Calculated properties

Formula & Symmetry & System & measured & Method & Remark & Cell volume per atom [Å³/atom] \\
\hline
rock-salt hafnium mononitride & - & - & volume = 11.53 Å³/atom (diffraction) & CHGNet 0.3.0 (machine-learned potential) & - & 12 \\
rocksaline WMgN$_2$ & - & - & - & HSE06 & - & 10 \\
Al$_2$LuLaO$_6$ & R32 & - & - & PBEsol & - & 10 \\
eitelite MgNa$_2$C$_2$O$_6$ & - & - & volume = 10.52 Å³/atom (diffraction) & PBEsol & - & 10 \\
Ti6C5Se & C2/m & - & - & r2SCAN & - & 11 \\
InZnGeAs$_3$ & Cm & (001) in-plane biaxial strain of -3% & - & PBEsol & - & 23 \\
Rh$_4$CoCr$_2$V & I4/mmm & - & - & PBEsol & doubtful & 13 \\
Pb$_4$HgSe$_5$ & R$\bar{3}$m & - & - & MACE-MPA-0 (machine-learned potential) & - & 29 \\
Pb$_4$GeSe$_3$Te$_2$ & R$\bar{3}$m & - & - & PET-OMat-S (machine-learned potential) & - & 31 \\
Al$_2$Ag$_6$Ni$_3$Ir & P3m1 & - & - & PET-OMat-S (machine-learned potential) & - & 15 \\
HT-TiPtGe & Pnma & -2.25% biaxial strain in the (001) plane & - & PET-OMat-S (machine-learned potential) & - & 15 \\
Pb3GeO8 & P2 & -3% biaxial strain in the (001) plane & - & PET-OMat-S (machine-learned potential) & - & 13 \\
Ta$_2$Ba$_3$O$_3$S$_4$ & P6$_3$ & - & - & r2SCAN & - & 23 \\
Cu$_6$Sc$_2$Ge & C2/m & pressure: 6 GPa & - & PBEsol & - & 14 \\
GaCuSr & P6$_3$/mmc & - & - & vdW-DF-C09 & - & 23 \\
Ag3CuSe2 & R32 & - & - & HSE03 & - & 22 \\
ordered Mg$_{0.5}$Zn$_{0.5}$SnP$_2$O$_8$ & C2/m & (001) in-plane biaxial strain of +1.5% & - & r2SCAN & - & 12 \\
ZrMgN$_2$ & P3m1 & - & - & HSE06 & - & 13 \\
ZrO$_2$ (zirconium oxide) & P3$_1$21 & - & ZrO2 (P21/c): volume = 11.88 Å³/atom (diffraction) & PBEsol & - & 25 \\
As$_4$Se$_5$ & P2$_1$/m & - & - & r2SCAN+D3(BJ) & - & 28 \\
W$_3$SnS$_3$Se$_5$ & P3m1 & - & - & r2SCAN+D3(BJ) & - & 21 \\
Ga2Al4P5As & P3m1 & -1.5% biaxial strain in the (0001) plane & - & r2SCAN & - & 20 \\
SnPd$_3$ & Fm$\bar{3}$m & - & SnPd3 (Pm-3m): volume = 15.71 Å³/atom (diffraction) & TM & - & 16 \\
RuPtCoAl3 & P4mm & +3% biaxial strain in the (001) plane & - & PET-OMat-S (machine-learned potential) & - & 14 \\
Au$_7$PdCu & P$\bar{3}$1c & - & - & PBEsol & - & 16 \\
CrMnB$_8$ & P2/m & - & - & PBEsol & - & 7 \\
ordered Sc$_{4.5}$Al$_{1.5}$N & P$\bar{3}$m1 & - & - & TM & - & 18 \\
PbAl$_4$Pt & P4/mmm & - & - & PBEsol & - & 20 \\
C$_{28}$H$_{16}$N$_2$ & C2/c & - & volume = 10.38 Å³/atom (190 K, diffraction) & rVV10 & - & 10 \\
Sc$_2$YSe$_3$ & P$\bar{3}$m1 & - & - & PBEsol & - & 21 \\
CSe$_2$ (carbon diselenide) & P4$_2$/mnm & - & - & HSE06+D3 & - & 36 \\
Cu$_3$BeS$_4$ & P$\bar{4}$3m & - & - & r2SCAN & - & 16 \\